Simulation summary

When C$_4$NNb$_5$ in R$\bar{3}$m, rhombohedral is calculated with DFT (r2SCAN), the length of lattice vector a is 3.159 Å, the unit-cell edge length c is 38.75 Å, the ρ is 7.832 g/cm3, the average nearest-neighbour interatomic distance is 2.221 Å, the shortest C nearest-neighbour distance is 2.194 Å and the maximum first-shell C–neighbour separation r$_{max}$ is 2.252 Å.
We ran DFT (r2SCAN) on ThSnTe3 in P21/m and found that its length of lattice vector a is 8.797 Å, its length of lattice vector b is 4.399 Å, its unit-cell edge length c is 9.639 Å, its ρ is 7.009 g/cm3, its average nearest-neighbour interatomic distance is 3.089 Å and its conventional unit-cell parameter β is 111.3 deg.
When Co$_2$AgS$_4$ (cobalt silver sulfide) in Fd$\bar{3}$m, cubic is calculated with DFT (r2SCAN), the length of lattice vector a is 9.699 Å, the ρ is 5.153 g/cm3 and the average nearest-neighbour interatomic distance is 2.282 Å.
We ran DFT (r2SCAN) on Ti$_3$PtSi$_4$ (titanium platinum silicide) in Pm, monoclinic and found that its length of lattice vector a is 4.922 Å, its length of lattice vector b is 3.712 Å, its unit-cell edge length c is 6.460 Å, its ρ is 6.347 g/cm3, its average nearest-neighbour interatomic distance is 2.465 Å and its conventional unit-cell parameter β is 91.15 deg.
When In$_4$N$_3$P in Pm, monoclinic is calculated with DFT (r2SCAN), the length of lattice vector a is 6.015 Å, the length of lattice vector b is 3.685 Å, the unit-cell edge length c is 6.438 Å, the ρ is 6.194 g/cm3 and the average nearest-neighbour interatomic distance is 2.211 Å.
When intermetallic Ta$_3$W$_3$Ti$_2$ in Immm, orthorhombic (at 4 gigapascals) is calculated with DFT (r2SCAN), the length of lattice vector a is 3.215 Å, the length of lattice vector b is 4.508 Å, the unit-cell edge length c is 18.26 Å, the ρ is 14.94 g/cm3, the average nearest-neighbour interatomic distance is 2.718 Å and the shortest Ti nearest-neighbour distance is 2.669 Å.
When F$_2$Mn$_2$OSe$_2$Sr$_2$ in I4/mmm, tetragonal (spin polarization neglected) is calculated with DFT (PBEsol), the length of lattice vector a is 3.921 Å, the unit-cell edge length c is 17.81 Å, the ρ is 6.027 g/cm3 and the average nearest-neighbour interatomic distance is 2.297 Å.
When Cd$_5$Se$_3$Te$_4$Zn$_2$ in R3m, rhombohedral is calculated with DFT (r2SCAN), the length of lattice vector a is 4.417 Å, the unit-cell edge length c is 75.88 Å, the ρ is 5.595 g/cm3 and the average nearest-neighbour interatomic distance is 2.660 Å.
We ran DFT (r2SCAN) on intermetallic Zr$_8$Co$_3$Cu in C222, orthorhombic and found that its length of lattice vector a is 5.401 Å, its length of lattice vector b is 9.098 Å, its unit-cell edge length c is 8.988 Å, its ρ is 7.295 g/cm3 and its average nearest-neighbour interatomic distance is 2.696 Å.
We ran DFT (r2SCAN) on LaScAl$_2$O$_6$ (lanthanum scandium aluminum oxide) in P$\bar{3}$m1, trigonal (uniaxial strain ε = +1.5% along [11$\bar{2}$0]) and found that its length of lattice vector a is 3.449 Å, its unit-cell edge length c is 11.44 Å, its ρ is 4.659 g/cm3, its average nearest-neighbour interatomic distance is 1.925 Å, its shortest Sc nearest-neighbour distance is 2.173 Å and its maximum first-shell Sc–neighbour separation r$_{max}$ is 2.198 Å.
When TaNbCo3Al3 in P4mm is calculated with DFT (r2SCAN), the length of lattice vector a is 3.843 Å, the unit-cell edge length c is 7.434 Å, the ρ is 8.041 g/cm3, the average nearest-neighbour interatomic distance is 2.499 Å, the shortest Ta nearest-neighbour distance is 2.416 Å and the maximum first-shell Ta–neighbour separation r$_{max}$ is 2.416 Å.
We ran DFT (r2SCAN) on Ta$_3$V$_3$N$_{10}$ (tantalum vanadium nitride) in Amm2, orthorhombic and found that its length of lattice vector a is 9.964 Å, its length of lattice vector b is 3.835 Å, its unit-cell edge length c is 9.865 Å, its ρ is 7.362 g/cm3, its average nearest-neighbour interatomic distance is 1.906 Å and its shortest Ta nearest-neighbour distance is 1.989 Å.
When CoNiSi in Pnma is calculated with DFT (r2SCAN), the length of lattice vector a is 4.930 Å, the length of lattice vector b is 3.650 Å, the unit-cell edge length c is 6.987 Å, the ρ is 7.699 g/cm3, the average nearest-neighbour interatomic distance is 2.285 Å and the shortest Co nearest-neighbour distance is 2.296 Å. In the lab, CoNiSi (Pnma) shows a = 4.964 Å (powder, Guinier X-ray diffraction, on the paper's own axes).
We ran DFT (r2SCAN) on cubic perovskite BaFeO$_3$ (uniaxial strain ε = -2.4% along [111]) and found that its length of lattice vector a is 3.923 Å, its ρ is 6.636 g/cm3, its average nearest-neighbour interatomic distance is 2.119 Å, its shortest Fe nearest-neighbour distance is 1.962 Å, its maximum first-shell Fe–neighbour separation r$_{max}$ is 1.962 Å and its average lateral strain is 0.504 %. When unstrained BaFeO3 (cubic perovskite, Pm-3m) is measured, a = 3.97 Å (powder). When unstrained BaFeO3 (perovskite type) is measured, the density is 6.303 g/cm³ (X-ray cell volume).
We ran r2SCAN+rVV10 on Hf$_2$TiPtSe$_8$ (hafnium titanium platinum selenide) in P2/m, monoclinic (at 2 gigapascals) and found that its length of lattice vector a is 6.220 Å, its length of lattice vector b is 3.669 Å, its unit-cell edge length c is 11.80 Å, its ρ is 7.597 g/cm3, its average nearest-neighbour interatomic distance is 2.566 Å and its mean Hf-site bond distance (CN = 6) is 2.641 Å.
When Al$_2$B$_6$N$_5$P$_3$ in P3m1, trigonal (uniaxial strain ε = +2% along [1$\bar{1}$00]) is calculated with DFT (r2SCAN), the length of lattice vector a is 2.990 Å, the unit-cell edge length c is 19.69 Å, the ρ is 3.117 g/cm3, the average nearest-neighbour interatomic distance is 1.702 Å, the shortest B nearest-neighbour distance is 1.547 Å and the maximum first-shell B–neighbour separation r$_{max}$ is 1.963 Å.